SnCo7 (#225) / WC / DOS spin polarization near E_F: -70.62 % / largest on-site spin moment: 1.776 μ_B
Mg5S3Se2 (#8) / SevenNet-0 (machine-learned potential) / V/N: 24.6 A^3/atom
GeSbF5 (#1) / rev-vdW-DF2 (remark: doubtful) / orientationally averaged effective hole mass (harmonic average): 4.989 m₀
Pd3V (#69), +2% biaxial strain parallel to (001) / PET-OMat-S (machine-learned potential) / V/N: 14.9 A^3/atom; vs lab value: unstrained Pd3V (I4/mmm): volume 14.34 Å³/atom (diffraction)
In8As3Sb5 (#21) / SevenNet-l3i5 (machine-learned potential) / V/N: 26.6 A^3/atom
Ag2AuSb4 (C2/m) / PBEsol / Debye temperature (elastic): 105.8 K
Na5InF8 (I-4) / PET-MAD-S 1.6 (machine-learned potential) (remark: without LO-TO splitting) / highest Γ-point phonon frequency: 435 1/cm
In7P2As2Sb3 (#160) / PBEsol / calculated band-gap energy: 0.00 eV